First-principles data

crystal & symmetry & system & expt. & theory & remark & result \\
\hline
AlGa₂As₃ & Cm & - & - & PET-OMAD-S (machine-learned potential) & - & atomic volume 22.8 Å^3/atom \\
tetragonal BaO2 & I4/mmm & Na substituting for Ba, 1 in 8 & - & SevenNet-l3i5 (machine-learned potential) & - & substitutional energy 3.32 eV \\
SnSiC₂ & R3m & In incorporated on the Si sublattice, 1/7 substitution & - & vdW-DF-C09 & doubtful: it includes the strain energy of another functional's geometry & substitutional energy 2.39 eV \\
tetragonal rutile VO₂ & - & - & volume 9.77 Å³/atom (diffraction) & PET-OMat-S (machine-learned potential) & doubtful: it relaxed to a cell whose proportions differ from the given one's by over 8% & atomic volume 10.3 Å^3/atom \\
Ta₃ZrHf₂N₆ & P6̄2m & (101̄0) face, 13.7 Å thin film & - & GGA-PBE & - & N(E) within ~0.2 eV of EF 0.420 states/eV per atom \\
Zn₃CdO₄ & Cm & neutral missing Cd atom (site 2 of 2), simulation box of 32 atoms & - & GGA-PBE & doubtful: the moment doesn't fit the electron count, so bands are partly filled on this k-mesh & total spin moment ms of the cell 1.752 μB; highest spin moment of any atom 0.341 μB \\
Rb₂SbBr₆ & Fm3̄m & neutral interstitial Br, relative to the pure elements, supercell of 36 atoms & - & PET-OMAD-S (machine-learned potential) & - & E_form 0.47 eV \\
ZnCd₃S₂Te₂ & Cmm2 & - & - & r²SCAN & - & isotropic shear modulus μ (Hill approximation) 17.56 GPa; Young's modulus (Voigt–Reuss–Hill average) 47.30 GPa; maximum phonon frequency at Γ (simulation cell) 257.6 cm⁻¹; Poisson's ratio (Voigt–Reuss–Hill average) 0.347; speed of sound (longitudinal, polycrystalline) 3.764 km s⁻¹; transverse sound velocity vt of the polycrystalline aggregate 1.823 km s⁻¹ \\